Calculated properties

r²SCAN+rVV10 run on MgInAl2AsSe4 [P1] finished: elastic shear modulus = 21 GPa, Young's modulus E = 55 GPa
r²SCAN+rVV10 run on KNaSn2O3 [P213] finished: magnetic moment per atom = 0.00 μ_B/atom
r²SCAN+rVV10 run on SnSe2 (tin diselenide) [I-42d] finished: density = 5.03 g/cm^3, energy relative to competing phases = 67 meV atom⁻¹, cohesion energy = 3.33 eV/atom; vs expt.: SnSe2 (P-3m1): cohesive energy = 3.03 eV per atom (heats of formation); SnSe2 (trigonal, P-3m1): density = 6.01 g/cm³
r2SCAN run on (110) ZnTaSbO6 surface [P42nm] finished: valence band maximum below the vacuum level = 7.50 eV
r2SCAN run on Cd4SeS3 [Pmn21] finished: E_form = -0.80 eV/atom
HSE06 run on HgAl2SiSe4S2 [P-4] finished: theoretical band-gap energy = 2.22 eV
r2SCAN run on KVO2 [R-3m] finished: E_form = -2.27 eV/atom
r2SCAN run on (100) Mo3Ir surface [Pm-3n] finished: vacuum work function = 4.50 eV
r2SCAN run on Zr24GeO47 [P1] finished: magnetic moment per atom = 0.00 μ_B/atom
r2SCAN run on CsNb5W4Si18N36 [Amm2] (remark: the magnetic order is undecided) finished: highest magnetic moment on any atom = 0.20 μB, spontaneous magnetization = 0.02 T, absolute spin polarisation at the Fermi level = 17 %, ferromagnetic stabilization energy relative to the lowest competing magnetic order = 0.0 meV per magnetic atom
r2SCAN run on ScCuSn [P63mc] finished: volume per atom = 19.1 Å³ per atom
r²SCAN+rVV10 run on NaPb2BiS4 [P2/m], neutral Pb vacancy, Pb-rich finished: ΔEf = 1.85 eV
r2SCAN run on La2NiSi [Pmmn] finished: density = 6.28 g/cm^3, energy relative to competing phases = -14 meV atom⁻¹, cohesion energy = 4.91 eV/atom, density of states at the Fermi energy = 0.54 per eV per atom
a learned potential, on a structure that the potential relaxed and DFT didn't run on LiHCO3 (lithium bicarbonate) [P-1] finished: MLIP-relaxed volume (no DFT relaxation) = 9.63 Å³ per atom, MLIP formation energy (MLIP-relaxed structure, no DFT relaxation) = -1.716 eV/atom, MLIP energy above competing phases (MLIP-relaxed structure, no DFT relaxation) = -2 meV atom⁻¹
r²SCAN+U+rVV10 run on Ni2V4MoO15 [P-1] (remark: the magnetic order is undecided) finished: magnetic moment per atom = 0.00 μ_B/atom
r2SCAN run on Pt2In3 [P-3m1] finished: bulk modulus = 128 GPa
r2SCAN run on LiBi3SiO7 [P63], N replacing O finished: room-temperature spectral width of the acceptor emission = 0.57 eV
r²SCAN+U run on triclinic copper tungstate [P-1] finished: elastic shear modulus = 58 GPa, Young's modulus E = 149 GPa
r2SCAN run on pyrite-type magnesium peroxide finished: density = 3.31 g/cm^3, energy relative to competing phases = 121 meV atom⁻¹, cohesion energy = 4.33 eV/atom; vs expt.: density = 3.3 g/cm³, cohesive energy = 303.6 kcal/mol (single crystal, atomization enthalpy at 298.15 K)
r²SCAN+rVV10 run on Sr2GeSe2S2 [Ama2] finished: magnetic moment per atom = 0.00 μ_B/atom
r2SCAN run on Sc5Si3 [P63/mcm] finished: E_form = -0.81 eV/atom; vs expt.: formation enthalpy = -719.1 kJ/mol, or -0.9316 eV/atom (solute-solvent drop calorimetry at 1473 K)
r2SCAN run on (001) Ti4Os5Ge surface [C2/m] finished: vacuum work function = 4.53 eV
r2SCAN run on CsCo24Ge26 [P-62m] finished: density = 7.49 g/cm^3, energy relative to competing phases = 46 meV atom⁻¹, cohesion energy = 4.28 eV/atom, density of states at the Fermi energy = 0.34 per eV per atom
r2SCAN run on CoN (cobalt mononitride) [P42/mnm], (310)-oriented surface finished: vacuum work function = 5.44 eV